Computed values

Formula & Symmetry & Case & observed & Theory & Remark & Result \\
\hline
lead zinc selenide (PbZnSe$_{2}$) & P4/mmm & - & - & DFT-r2SCAN & - & formation energy per atom -0.42 eV atom⁻¹ \\
intermetallic V$_{2}$W$_{2}$Mo$_{3}$ & C2/m & - & - & DFT-r2SCAN & - & minimum first-shell distance around W 2.668 Å; first-shell W bond distance (max.) 2.726 Å \\
C$_{9}$H$_{7}$N$_{5}$ & P-1 & - & - & r²SCAN+D3(BJ) & - & m$_{e}$* 2.64 m₀ \\
cobalt manganese vanadium sulfide (CoMnVS$_{4}$) & Cm & spins parallel & - & HSEsol & - & calculated band-gap energy 0.00 eV \\
In$_{3}$Ga$_{2}$As$_{2}$Sb$_{3}$ & R3m & - & - & DFT-r2SCAN & - & formation energy per atom -0.21 eV atom⁻¹ \\
ruthenium vanadium oxide (Ru$_{2}$VO$_{6}$) & P4$_{2}$/mnm & - & - & DFT-PBEsol & - & formation energy per atom -1.55 eV atom⁻¹ \\
CuAlOSe & P4/nmm & - & - & r²SCAN+rVV10 & - & average volume per atom 13.4 Å^3/atom \\
lead metastannate & Fd-3m & - & - & r²SCAN+SOC & - & DOS near E$_{F}$ (about ±0.4 eV) 0.632 states/eV per atom \\
thallium nickel aluminum fluoride (TlNiAlF$_{6}$) & P312 & +2.4% biaxial strain in the (0001) plane & - & WC & - & total magnetic moment per atom 0.22 μB per atom \\
InAlB$_{2}$As$_{4}$ & I-42m & - & - & WC & doubtful & m$_{e}$* 0.23 m₀ \\
Ti3Pd5 & P4/mmm & at 5 GPa & - & r²SCAN+SOC & - & average volume per atom 14.9 Å^3/atom \\
Hf$_{2}$Sn$_{3}$S$_{4}$Se$_{6}$ & P3m1 & +0.75% biaxial strain in the (0001) plane & - & r²SCAN+D3(BJ) & - & lattice strain Δd/d$_{0}$ of the (0001) planes -0.485 % \\
Ni$_{2}$SSe & I-4m2 & - & - & PET-OMat-S (machine-learned potential) & - & average volume per atom 17.3 Å^3/atom \\
C$_{2}$H$_{4}$N$_{2}$O$_{2}$ & P2$_{1}$/c & at 3 GPa & C2H4N2O2 (P21/c) at ambient pressure: volume 8.97 Å³/atom (100 K, diffraction) & HSE06+D3 & - & average volume per atom 7.9 Å^3/atom \\
hafnium antimonide (HfSb) & R3m & - & - & DFT-PBEsol & - & average volume per atom 23.6 Å^3/atom \\
intermetallic Ni$_{6}$PdCo & P4/mmm & - & - & DFT-PBEsol & - & average volume per atom 11.0 Å^3/atom \\
TaMo3Ru10Co2 & I4/mmm & at 5 GPa & - & N12 & - & average volume per atom 13.4 Å^3/atom \\
Pb$_{4}$CdS$_{3}$Se$_{2}$ & I4/mmm & - & - & DFT-PBEsol & - & optical extinction coefficient at a wavelength of 193 nm 1.585 \\
Cs$_{2}$FeBrF$_{6}$ & I4/mmm & - & - & DFT-PBEsol & - & average volume per atom 19.8 Å^3/atom \\
intermetallic Hf$_{2}$CoAl$_{4}$ & Cm & - & - & DFT-r2SCAN & - & formation energy per atom -0.26 eV atom⁻¹ \\
intermetallic AgCu$_{5}$ & R32 & - & - & PET-OMat-S (machine-learned potential) & - & elastic stiffness constant C$_{44}$ 33.47 GPa; ν$_{VRH}$ 0.373; longitudinal sound velocity v$_{l}$ (polycrystalline) 4.417 km s⁻¹; S-wave velocity of the polycrystalline material 1.985 km s⁻¹; Θ$_{D}$ (elastic) 284.5 K \\
Al$_{4}$BNP$_{4}$ & R3m & - & - & DFT-r2SCAN & - & formation energy per atom -0.56 eV atom⁻¹ \\
intermetallic TiMn$_{2}$In & P4/mmm & - & - & TM & doubtful & DOS near E$_{F}$ (about ±0.2 eV) 0.457 states/eV per atom; average v$_{F}$ 2.471 10⁵ m/s; spin polarization around the Fermi energy -39.64 %; highest spin moment of any atom 2.161 μB \\
Ta3Ni & Pm-3n & - & - & DFT-PBEsol & - & lowest ω$_{opt}$(Γ) (< 0 if imaginary) 90.81 1/cm \\
CdZnSi2O6 & P3m1 & - & - & DFT-r2SCAN & - & average volume per atom 10.3 Å^3/atom \\
intermetallic MgTiAg$_{4}$ & Cmmm & +1.5% uniaxial strain along [100] & - & HSE12 & - & calculated band-gap energy 0.00 eV \\
EuZnIn & Imm2 & -0.8% biaxial strain in the (001) plane & unstrained EuZnIn (alloy, Imma): saturation moment per atom 2.333 μB (in a saturating field, 5 K, magnetisation) & DFT-HSE06 & - & total magnetic moment per atom 2.39 μB per atom \\
Cs3FeSe4 & I4/mmm & - & - & DFT-HSE06 & not the ground state; doubtful: two programs disagree under PBEsol & calculated band-gap energy 0.61 eV \\
C12H18Cd2Cl4N6Te2 & P-1 & - & - & DFT (LDA) & doubtful: it includes the strain energy of another functional's geometry & formation energy per atom -0.27 eV atom⁻¹ \\
chromium iridium telluride (CrIrTe) & Cmcm & - & - & HSE06+D3(BJ) & without LO-TO splitting & highest-frequency Γ mode without LO–TO splitting 377 1/cm \\
calcium lead niobium oxide (CaPb$_{2}$Nb$_{3}$O$_{9}$) & P-3m1 & - & - & DFT-PBEsol & - & average volume per atom 13.0 Å^3/atom \\
sodium hexafluorotantalate & P4$_{2}$/mcm & +6.75% shear strain between [001] and [110] & - & DFT-r2SCAN & - & reciprocal of the direction-averaged inverse hole effective mass 4.638 m₀; strain energy 0.670 meV atom⁻¹; shear stress τ 0.310 GPa \\